Task: estimate the r2SCAN+rVV10 result for tetragonal Ag2HgI4 (#121).
Answer: volume 36.5 Å³/atom
When Ag2HgI4 (I-4) is measured, the volume is 36.01 Å³/atom (diffraction).

Q: What does DFT (r2SCAN) give for Ga2SiO5 (P-1)?
A: The volume is 10.0 Å³/atom.

Task: estimate the DFT (r2SCAN) result for hexagonal SrZn2 (#191).
Answer: volume 25.0 Å³/atom
Experimentally, SrZn2 (Imma) has a volume of 24.28 Å³/atom (diffraction).

Task: estimate the DFT (r2SCAN) result for NaMgBO3 (C2/c).
Answer: volume 9.9 Å³/atom
When it is measured, the volume is 10.02 Å³/atom (295 K, diffraction).

Q: What does DFT (r2SCAN) give for monoclinic CaHf2SeS3 (#6)?
A: The volume is 22.0 Å³/atom.

Q: What does DFT (r2SCAN) give for rhombohedral LaRu2Al (#166)?
A: The volume is 18.4 Å³/atom.

Task: estimate the r2SCAN+rVV10 result for BaPr4Pt5 (Cmcm).
Answer: volume 25.1 Å³/atom

Q: What does DFT (r2SCAN) give for InNbO4 (P2/c)?
A: The volume is 12.1 Å³/atom.
In the lab, it shows a volume of 11.96 Å³/atom (diffraction).

Q: What does DFT (r2SCAN) give for rhombohedral BaSn2V2O8 (#166)?
A: The volume is 18.9 Å³/atom.

Task: estimate the DFT (r2SCAN) result for Zr5Pb3P (P63/mcm).
Answer: volume 21.9 Å³/atom

Task: estimate the DFT (r2SCAN) result for Na2TaSbO6 (P21/c).
Answer: volume 11.5 Å³/atom

Task: estimate the r2SCAN+rVV10 result for Zr2PbC (P63/mmc).
Answer: volume 18.5 Å³/atom

Task: estimate the DFT (r2SCAN) result for orthorhombic La2Cu (#62).
Answer: volume 28.4 Å³/atom

Task: estimate the r2SCAN+rVV10 result for PdGeS (P213).
Answer: volume 17.1 Å³/atom

Task: estimate the r2SCAN+rVV10 result for rhombohedral K2Ag2BH4 (#160).
Answer: volume 17.5 Å³/atom

Task: estimate the DFT (r2SCAN) result for BaSrNF (R3m).
Answer: volume 20.8 Å³/atom